DFT results

Compound & Space group & System & Functional & Remark & Result & experiment \\
\hline
Zn2Sc2Zr & I4/mmm & - & hybrid DFT (HSE06) & - & calculated band gap 0.0 eV & - \\
In2Al2NP3 & Pmm2 & under uniaxial strain of +3% in the [010] direction, other dimensions fixed & HISS & - & calculated band gap 1.1 eV & - \\
Cd5ZnS4Se2 & Pmm2 & - & DFT-PBEsol & - & formation enthalpy -0.6 eV atom⁻¹ & - \\
PdTaNbS4Se2 & Cm & - & SCAN+rVV10 & - & mean density of states in a window of roughly ±0.4 eV centred on E_F 0.147 states/eV per atom; excess enthalpy over a mechanical mixture of C2/m PdTa2S4Se2 and C2/m PdNb2S4Se2 -0.096 meV/atom & - \\
Ga & R-3m & at 3 GPa & DFT (r2SCAN) & without LO-TO splitting & highest optical phonon frequency at Γ 305 cm-1 & Ga (Cmce) at ambient pressure: highest zone-centre phonon 246 cm⁻¹ (Raman scattering) \\
Ti2V3C4 & C2/m & - & SOGGA & - & formation enthalpy -0.7 eV atom⁻¹ & - \\
Sr2CaAu & P4mm & - & DFT (r2SCAN) & - & a-axis length 3.852 Å; unit-cell parameter c 10.07 Å; ρ_calc 4.585 g/cc; average distance from each atom to its closest neighbor 3.366 Å & - \\
cubic spinel CdIn2O4 & - & (110) biaxial strain, ε = -2% & r2SCAN+D3(BJ)-ATM & - & calculated band gap 1.6 eV & - \\
AgTeF6 & Fm-3m & +2.4% biaxial strain in the (111) plane & DFT (r2SCAN) & - & frequency of the lowest Γ-point optical mode (negative values denote imaginary frequencies) 31.88 cm-1 & - \\
CuSi2 & Fm-3m & - & hybrid DFT (HSE06) & - & calculated band gap 0.0 eV & - \\
CsHO & Cmc21 & (001) biaxial strain, ε = +3% & DFT (r2SCAN) & - & energy relative to the unstrained structure 2.902 meV/atom; average in-plane stress (tensile positive) 0.821 GPa & - \\
CsKCd2SPo2 & Cm & - & r2SCAN+rVV10 & - & average volume per atom 36 A^3/atom & - \\